Compound & Space group & Theory & Result & measured \\
\hline
LiPF$_{6}$ & R$\bar{3}$ & r²SCAN & electronic dielectric constant 1.92 & - \\
ordered Cs$_{0.5}$K$_{0.5}$TaS$_{3}$ & P1 & r²SCAN & electronic dielectric constant 4.72; minimum optical vibrational frequency 27 cm-1; highest optical phonon frequency for q → 0 including the nonanalytic term 485 cm-1; frequency of K vibrating in phase with its periodic images 72 cm-1 & - \\
BiTeI & P3m1 & r²SCAN & electronic dielectric constant 10.47 & electronic permittivity = 19 (in the basal plane) \\
ICl$_{3}$ & P$\bar{1}$ & r²SCAN & electronic dielectric constant 4.01 & - \\
AuK$_{2}$As & Cmcm & HSE & electronic dielectric constant 6.09; minimum optical phonon frequency at q = 0 44 cm-1; highest optical phonon frequency for q → 0 including the nonanalytic term 226 cm-1 & - \\
ordered CoAs$_{0.5}$P$_{1.5}$ & P2$_{1}$ & r²SCAN & electronic dielectric constant 22.28; minimum optical vibrational frequency 142 cm-1; highest optical phonon frequency for q → 0 including the nonanalytic term 492 cm-1; maximum refractive index n over all polarization directions 4.83; average transverse effective charge of cobalt -5.15 e & - \\
TiMgLa$_{2}$O$_{6}$ & Pmma & r²SCAN & electronic dielectric constant 4.93; minimum optical vibrational frequency -80 cm-1; highest optical phonon frequency for q → 0 including the nonanalytic term 738 cm-1 & - \\
Sr2ScTaO6 & P21/c & r²SCAN & electronic dielectric constant 4.29; minimum optical phonon frequency at q = 0 79 cm-1; highest optical phonon frequency for q → 0 including the nonanalytic term 832 cm-1; mean wavenumber of the polar vibrational modes 175 cm-1 & - \\
Na$_{2}$CsAsS$_{4}$ & I$\bar{4}$2m & r²SCAN & electronic dielectric constant 3.59 & - \\
cryolithionite (Na$_{1.5}$Li$_{1.5}$AlF$_{6}$) & - & r²SCAN & electronic dielectric constant 1.84; minimum optical phonon frequency at q = 0 74 cm-1; highest optical phonon frequency for q → 0 including the nonanalytic term 706 cm-1 & - \\
chernovite (YAsO$_{4}$) & - & r²SCAN & electronic dielectric constant 3.34; minimum optical phonon frequency at q = 0 94 cm-1; highest optical phonon frequency for q → 0 including the nonanalytic term 933 cm-1 & - \\
scheelite-type AgTcO4 & I41/a & r²SCAN & electronic dielectric constant 5.12; minimum optical vibrational frequency 70 cm-1; highest optical phonon frequency for q → 0 including the nonanalytic term 918 cm-1; negative-permittivity bandwidth in the 770–1250 cm⁻¹ range 42 cm-1 & - \\